Computed values

CaRhO6Br (P312) | MACE-MPA-0+D3(BJ) (machine-learned potential) (remark: without LO-TO splitting) | highest optical phonon frequency at Γ 586 cm⁻¹
MgSc$_2$Fe (P4/mmm), -2% (001) biaxial strain | PBEsol (remark: without LO-TO splitting) | highest optical phonon frequency at Γ 279 cm⁻¹
Ba2Os3O8 (C2/m) | PET-OMat-S (machine-learned potential) (remark: without LO-TO splitting) | highest optical phonon frequency at Γ 599 cm⁻¹
Pd$_3$AuSn$_6$ (R-3m) | PBEsol (remark: without LO-TO splitting) | highest optical phonon frequency at Γ 179 cm⁻¹
hexagonal cadmium(II) sulfide, +2% (10-10) biaxial strain | PBEsol (remark: without LO-TO splitting) | highest optical phonon frequency at Γ 287 cm⁻¹; vs experimental value: CdS (F-43m): highest zone-centre phonon 246 cm⁻¹ (film, 4.1 nm, 100 K, in situ resonant Raman)
Sc$_3$VIr$_4$ (R-3m) | SevenNet-0 (machine-learned potential) (remark: without LO-TO splitting) | highest optical phonon frequency at Γ 218 cm⁻¹
Zn6Te5Se (C2/m) | SevenNet-0 (machine-learned potential) (remark: without LO-TO splitting) | highest optical phonon frequency at Γ 134 cm⁻¹
K$_2$ZrTaN$_6$ (Fm-3m) | HSE06 (remark: without LO-TO splitting) | highest optical phonon frequency at Γ 796 cm⁻¹